Simulation summary

In experiments on GeO2 (P42/mnm), the electronic permittivity is 4.1 (in the basal plane). We ran B3LYP on GeO2 (germanium oxide) (I4/m, no. 87) and found that its electronic dielectric constant is 3.29, its lowest zone-centre optical mode frequency is 137 1/cm and its highest Γ-point phonon frequency including LO–TO splitting is 818 1/cm.

When NbWO5 (niobium tungsten oxide) (P4/n, no. 85) is calculated with HSE06, on the structure from r²SCAN+U, the electronic dielectric constant is 5.47.

We ran HSE06 on TeSeO4 (Ima2, no. 46) and found that its electronic dielectric constant is 3.94, its lowest zone-centre optical mode frequency is 35 1/cm and its highest Γ-point phonon frequency including LO–TO splitting is 880 1/cm.

When LaScO3 (lanthanum scandate) (R3c, no. 161) is calculated with PBE0, the electronic dielectric constant is 4.28, the lowest zone-centre optical mode frequency is 85 1/cm, the highest Γ-point phonon frequency including LO–TO splitting is 694 1/cm and the mean wavenumber of the polar vibrational modes is 130 1/cm.

When InGa2N3 (alloy, P63mc) is measured, the electronic permittivity is 5.48 (film, NIR-UV spectroscopic ellipsometry). We ran r²SCANh on InGa2N3 (Cmc21) and found that its electronic dielectric constant is 5.72, its lowest zone-centre optical mode frequency is 117 1/cm and its highest Γ-point phonon frequency including LO–TO splitting is 721 1/cm.

When Ga2Se5 (Pnnm) is calculated with r²SCANh, the electronic dielectric constant is 8.36, the lowest zone-centre optical mode frequency is -107 1/cm and the highest Γ-point phonon frequency including LO–TO splitting is 300 1/cm.

We ran r2SCAN on ZnHfF6 (zinc hafnium fluoride) (R-3, no. 148) and found that its electronic dielectric constant is 2.19, its lowest zone-centre optical mode frequency is 88 1/cm and its highest Γ-point phonon frequency including LO–TO splitting is 652 1/cm.

We ran r²SCANh on MgCN2 (magnesium cyanamide) (R-3m, no. 166) and found that its electronic dielectric constant is 3.16, its lowest zone-centre optical mode frequency is 260 1/cm and its highest Γ-point phonon frequency including LO–TO splitting is 2312 1/cm.

We ran HSE06 on NaGeBO3 (P6_3, no. 173) and found that its electronic dielectric constant is 2.42, its lowest zone-centre optical mode frequency is 25 1/cm and its highest Γ-point phonon frequency including LO–TO splitting is 1381 1/cm.

We ran r2SCAN on BaO3 (barium oxide) (Aea2, no. 41) and found that its electronic dielectric constant is 2.98, its lowest zone-centre optical mode frequency is 43 1/cm, its highest Γ-point phonon frequency including LO–TO splitting is 916 1/cm and its mean wavenumber of the polar vibrational modes is 68 1/cm.

When TiV2O7 (titanium vanadium oxide) (C2, no. 5) is calculated with r²SCAN+U, the electronic dielectric constant is 4.78, the frequency of the lowest-lying optical mode is 103 1/cm, the highest Γ-point phonon frequency including LO–TO splitting is 1039 1/cm, the maximum principal refractive index n_max is 2.33 and the largest principal value of Z*(Ti) is 8.67 e.

We ran r2SCAN on GaZr2NbO8 (gallium zirconium niobium oxide) (I-42m, no. 121) and found that its electronic dielectric constant is 5.40, its lowest zone-centre optical mode frequency is 112 1/cm, its highest Γ-point phonon frequency including LO–TO splitting is 758 1/cm and its mean wavenumber of the polar vibrational modes is 170 1/cm.

When YAl3N4 (P63mc) is calculated with r2SCAN, the electronic dielectric constant is 4.90, the lowest zone-centre optical mode frequency is 135 1/cm, the highest Γ-point phonon frequency including LO–TO splitting is 838 1/cm and the mean wavenumber of the polar vibrational modes is 437 1/cm.

When NaNbO3 (sodium niobium oxide) (Pc, no. 7) is calculated with PBEsol, the electronic dielectric constant is 5.47, the lowest zone-centre optical mode frequency is 63 1/cm, the highest Γ-point phonon frequency including LO–TO splitting is 903 1/cm and the mean wavenumber of the polar vibrational modes is 97 1/cm.

Experimentally, SiO2 (phase not stated) has an electronic permittivity of 2.3 (from n squared). When SiO2 (silicon dioxide) (I-42d, no. 122) is calculated with r2SCAN, the electronic dielectric constant is 2.15, the lowest zone-centre optical mode frequency is 142 1/cm, the highest Γ-point phonon frequency including LO–TO splitting is 1236 1/cm and the mean wavenumber of the polar vibrational modes is 563 1/cm.

We ran r2SCAN on Ba3Be4Si4B4O21 (Pmn21) and found that its electronic dielectric constant is 2.96, its lowest zone-centre optical mode frequency is 39 1/cm, its highest Γ-point phonon frequency including LO–TO splitting is 1409 1/cm and its mean wavenumber of the polar vibrational modes is 137 1/cm.

When Li2YScCO2 (R3m, no. 160) is calculated with r2SCAN, the electronic dielectric constant is 8.11, the lowest zone-centre optical mode frequency is 147 1/cm, the highest Γ-point phonon frequency including LO–TO splitting is 696 1/cm, the lowest polar phonon frequency is 147 1/cm and the static birefringence Δn(0) is 4.24.

We ran HSE06 on Pb2Bi2Ti4O13 (Imm2) and found that its electronic dielectric constant is 6.30, its lowest zone-centre optical mode frequency is -31 1/cm and its highest Γ-point phonon frequency including LO–TO splitting is 857 1/cm.

We ran r2SCAN on MnSiP5 (P-1, no. 2) and found that its electronic dielectric constant is 18.07, its frequency of the lowest-lying optical mode is 161 1/cm, its highest Γ-point phonon frequency including LO–TO splitting is 537 1/cm, its maximum principal refractive index n_max is 4.31 and its mean Born effective charge Z* of manganese is -6.70 e.

When La2Al2TeSe5 (Amm2, no. 38) is calculated with r2SCAN, the electronic dielectric constant is 9.35.

We ran HSE06, on the structure from r²SCAN+U on CaMnSi2O6 (C2/c) and found that its electronic dielectric constant is 2.96.

We ran HSE06 on BaAgTiNbO6 (F-43m) and found that its electronic dielectric constant is 5.66, its lowest zone-centre optical mode frequency is -214 1/cm and its highest Γ-point phonon frequency including LO–TO splitting is 856 1/cm.

We ran r2SCAN on Sr8Be2GeSi5B4O28 (P2) and found that its electronic dielectric constant is 2.89, its lowest zone-centre optical mode frequency is -129 1/cm and its highest Γ-point phonon frequency including LO–TO splitting is 1468 1/cm.

When scheelite-type cesium perrhenate is calculated with PBE0, the electronic dielectric constant is 2.41, the lowest zone-centre optical mode frequency is 34 1/cm and the highest Γ-point phonon frequency including LO–TO splitting is 1031 1/cm.

We ran HSE06, on the structure from r²SCAN+U on CuTiO3 (copper titanate) (C2/m, no. 12) and found that its electronic dielectric constant is 4.91.

We ran HSE06, on the structure from r²SCAN+U on CaVO3 (calcium vanadium oxide) (Pnma, no. 62) and found that its electronic dielectric constant is 3.48.

When chalcopyrite InAlAs2 is calculated with r²SCANh, the electronic dielectric constant is 9.28, the lowest zone-centre optical mode frequency is 70 1/cm and the highest Γ-point phonon frequency including LO–TO splitting is 377 1/cm.

We ran r²SCANh on Au4SiO8 (P-4m2) and found that its electronic dielectric constant is 5.36, its lowest zone-centre optical mode frequency is 82 1/cm and its highest Γ-point phonon frequency including LO–TO splitting is 930 1/cm.

When Na4Li2Fe3(PO4)4 (P-1, no. 2) is calculated with HSE06, on the structure from r²SCAN+U, the electronic dielectric constant is 2.73.

When Sn2P2S6 (Cmc21) is calculated with HSEsol, the electronic dielectric constant is 6.71, the lowest zone-centre optical mode frequency is -29 1/cm and the highest Γ-point phonon frequency including LO–TO splitting is 647 1/cm.

We ran r²SCAN+U on Nb3V5O20 (P4/n) and found that its electronic dielectric constant is 5.15, its frequency of the lowest-lying optical mode is 50 1/cm, its highest Γ-point phonon frequency including LO–TO splitting is 1038 1/cm, its largest principal value of Z*(V) is 8.94 e and its maximum principal refractive index n_max is 2.38.

When LuBO3 (lutetium borate) (Imma, no. 74) is calculated with PBE0, the electronic dielectric constant is 3.37, the lowest zone-centre optical mode frequency is -187 1/cm and the highest Γ-point phonon frequency including LO–TO splitting is 1467 1/cm.